Calculated properties

AM05 predicts that CoNi3O4 in Cmmm, #65 (+2% uniaxial strain parallel to [001]) has a net magnetic moment μ of 0.86 μ_B/atom. DFT (PBE) gives CrZrCN in P4/mmm a calculated electronic band gap of 0.00 eV. PET-OMat-S (machine-learned potential) predicts that RuRhCo2Al4 in Pmm2, #25 (-0.8% uniaxial strain parallel to [010]) has a mean atomic volume of 12.6 Å^3/atom. B3PW91 gives ordered Sn0.25Si0.25Ge0.5 in P3m1, #156 (remark: doubtful: the step to a band edge, which was taken from another method's bands, may not hold here) a calculated electronic band gap of 0.00 eV. SevenNet-0 (machine-learned potential) gives ordered Mg0.5Zn0.5In2O4 in F-43m, #216 (remark: without LO-TO splitting) a top zone-centre optical mode of 560 1/cm. DFT (PBEsol) predicts that ordered Mg0.75Zn0.25O in P4/mmm, #123 has a mean atomic volume of 9.5 Å^3/atom. DFT (PBE) predicts that PbSiGe2 in R3m, #160 (at the lattice parameters of SnSiGe2) has a mean nearest-neighbor separation of 2.470 Å and a Pb-site bond length averaged over the 4 nearest neighbours of 2.663 Å. DFT (PBE) predicts that SrGaGeH in P3m1, #156 has a G_VRH of 35.91 GPa, a Hill-averaged Young's modulus of 84.98 GPa, a single-crystal elastic constant C11 of 119.5 GPa, a single-crystal elastic constant C12 of 28.26 GPa and a single-crystal elastic constant C13 of 17.64 GPa. r2SCAN+D3(BJ) gives ice XI (H2O) a mean atomic volume of 9.5 Å^3/atom. Experimentally, H2O (Cmc21) has a volume of 10.72 Å³/atom (diffraction). DFT (PBE) predicts that an isolated sheet of ordered InSbSe0.5STe1.5 has a work function φ of 5.19 eV. DFT-LDA predicts that an isolated sheet of NiSBr (+1.5% uniaxial strain along the shortest lattice vector) has a work function φ of 5.54 eV. rSCAN predicts that an isolated sheet of Sn3PbO4 (uniaxial strain of +1.6% in the sheet plane, transverse to the shortest primitive vector, no Poisson relaxation) (remark: doubtful) has an IP of 5.73 eV. DFT (PBE) predicts that ordered RuPtGe0.5Si1.5 in Pm, #6 has a Ru-site bond length averaged over the 10 nearest neighbours of 2.673 Å. DFT (PBEsol) predicts that TiCoCu2 in P4mm, #99 (biaxially strained by +1% in the (001) plane) has a density of states at the Fermi energy of 0.469 states/eV per atom, a mean Fermi speed of 3.429 10⁵ m/s, a total energy per atom referenced to zero strain of 2.091 meV atom⁻¹ and a mean in-plane stress σ∥ (positive = tensile) of 2.963 GPa. HSEsol predicts that Bi2YAlO6 in P4/mmm, #123 has a calculated lowest direct bandgap of 0.689 eV. r2SCAN meta-GGA predicts that ordered SrZr0.5Ti0.5O3 in Pmm2, #25 (P = 8 GPa) has an effective mass of electrons of 1.13 mₑ. AM05 gives BaSrLaRuO6 in R3, #146 a maximum local spin moment of 1.875 μB. DFT (PBEsol) predicts that ordered InSb0.6As0.4 in I-4m2, #119 has a lowest ω_opt(Γ) (< 0 if imaginary) of 32.70 1/cm. r2SCAN meta-GGA predicts that GaAlN2 in Cm (remark: doubtful: it includes the strain energy of another functional's geometry) has a formation energy of -1.11 eV atom⁻¹. revPBE predicts that L12 Ni3Si (P = 10 GPa) has a mean Fermi speed of 1.669 10⁵ m/s. PBE+D3(BJ) gives WMoSe4 in P-6m2 (+1% biaxial strain in the (0001) plane) a mean atomic volume of 20.1 Å^3/atom. MACE-MPA-0 (machine-learned potential) predicts that ZrRuN2 in P-6m2, #187 has a formation energy of -0.45 eV atom⁻¹. r2SCAN meta-GGA predicts that shandite Ni3Pb2S2 (under biaxial strain of +3% in the (0001) plane, other dimensions fixed) has a mean nearest-neighbor separation of 2.368 Å, a minimum first-shell coordination distance d_min of S of 2.171 Å and a largest S–ligand distance in the first coordination shell of 2.171 Å. DFT (PBE) predicts that RuTiS4 in Cmmm (at 5 GPa) has a mean atomic volume of 17.9 Å^3/atom.